First-principles data

[PBEsol] VRh intermetallic [P4/mmm], at a pressure of 12 GPa: atomic volume = 12.6 Å^3/atom [experiment: VRh (P4/mmm) at ambient pressure: volume = 13.58 Å³/atom (diffraction)]